{"formula": "CaInCl3", "sg": "No. 63", "xc": "r2SCAN", "V/N [A^3/atom]": 28.6}
{"formula": "Hg4S2SeTe", "sg": "Amm2", "xc": "LDA", "V/N [A^3/atom]": 27.6}
{"formula": "BaTiO3", "sg": "No. 11", "xc": "PET-MAD-S 1.6 (machine-learned potential)", "V/N [A^3/atom]": 17.8, "lab value": "BaTiO3 (R3m): volume = 12.85 Å³/atom (diffraction)"}
{"formula": "ZrSi4C5", "sg": "No. 82", "xc": "r2SCAN", "V/N [A^3/atom]": 11.4}
{"formula": "BaSrPd2Ga2", "sg": "No. 164", "xc": "r²SCAN+SOC", "V/N [A^3/atom]": 25.9}
{"formula": "LiGa2Ge", "sg": "No. 123", "xc": "MS-B86bl", "V/N [A^3/atom]": 16.6}
{"formula": "Ti3Cu2", "sg": "No. 139", "xc": "HSE06", "V/N [A^3/atom]": 14.9}
{"formula": "LaHgAsO", "sg": "No. 129", "xc": "optB88-vdW+U", "V/N [A^3/atom]": 21.0}
{"formula": "Sr2GeO4", "sg": "No. 40", "case": "under biaxial strain of -1% in the (010) plane", "xc": "r2SCAN", "V/N [A^3/atom]": 15.4}
{"formula": "Ag2PdF3Br", "sg": "No. 38", "xc": "vdW-DF-cx", "V/N [A^3/atom]": 17.4}
{"formula": "Ti3W3Al2C4", "sg": "No. 156", "xc": "PBEsol", "V/N [A^3/atom]": 12.0}
{"formula": "Cd4SbAsCl2", "sg": "No. 82", "xc": "PBEsol", "V/N [A^3/atom]": 30.3}